formula; space group; case; method; remark; result; expt.
IrPd; P4/mmm, no. 123; -; PW91; -; cell volume per atom 14.9 Å^3/atom; -
TiSiO4 (titanium orthosilicate); F-43m, no. 216; -; GGA-PBEsol; -; lattice parameter a 7.908 Å; -
(11-20)-oriented LaY surface; R3m, no. 160; 7.4 Å film; rev-vdW-DF2; -; vacuum work function 2.96 eV; -
GeHf2O8Si; P-1, no. 2; -; GGA-PBE; doubtful: it includes the strain energy of another functional's geometry; enthalpy of mixing ΔH_mix from the C2/m end members Si3GeO8 and Hf3GeO8 64.31 meV per atom; -
ordered AlP0.375As0.625; Cm, no. 8; neutral vacant As site (VAs) (site 1 of 5), 32-atom cell; PBE+D4; doubtful; "net spin magnetisation per cell 0.109 μ_B; maximum site-projected spin moment 0.067 μ_B"; -
Ba3Al2Si2; Immm; -; GGA-PBEsol; -; theoretical band gap E_g 0.00 eV; -
Nb2SC MAX phase; P63/mmc; P substituting for C, 1 in 8; GGA-PBE; -; D(E) averaged from about 0.4 eV below to about 0.4 eV above E_F 0.488 states/eV per atom; -
La2Sb; I4/mmm, no. 139; neutral H interstitial defect (H(i)), 30-atom cell, Sb-rich; PET-OMat-S (machine-learned potential); -; ΔE_f -0.61 eV; -
Ta2WMoN4; P-6m2; neutral W vacancy, 32-atom cell, from the pure elements; DFT-LDA; doubtful: it includes the strain energy of another functional's geometry; ΔE_f 2.61 eV; -
RuC2; Pmmn; (100) surface, 5.1 Å film; r²SCAN+rVV10; doubtful: the cells may differ in a second way, such as a distortion that only some of them made, so their differences needn't come from the stated change; vacuum work function 4.88 eV; -
In3Al3Se4Te2; -; sheet; GGA-PBEsol; doubtful; ionization potential (IP) 5.31 eV; -
monoclinic gallium monotelluride; C2/m, no. 12; -; PBE+D3(BJ); -; harmonic average of the effective mass of holes over crystal directions 0.243 m0; hole mass 0.6 m_e (single crystal, density-of-states mass from a fit to Hall data)
MnTe (manganese monotelluride); P6_3/mmc, no. 194; (11-20) face, 8.3 Å film; DFT-LDA; not the ground state; magnetic moment per atom 1.80 Bohr magnetons per atom; -
wurtzite AlAs; P63mc; neutral Al-on-As antisite, 72-atom cell, Al-rich; GGA-PBEsol; -; ΔE_f 2.76 eV; -
CaCs2F6Hg; Fm-3m, no. 225; -; PW91; -; conduction-band effective mass 0.69 m0; -
AgHf2N3; R-3m, no. 166; -; GGA-PBEsol; without LO-TO splitting; highest-frequency Γ mode without LO–TO splitting 682 1/cm; -